TbNi10Si2 (P4/nmm): theory against experiment

Volume: calculated: DFT-PBE 11.97 Å³/atom; DFT (r2SCAN) 11.69 Å³/atom | experiment: 12.06 Å³/atom (diffraction)
Lattice constant a: calculated: DFT-PBE 8.166 Å | experiment: 8.197 Å (diffraction)
Lattice constant c: calculated: DFT-PBE 4.667 Å | experiment: 4.667 Å (diffraction)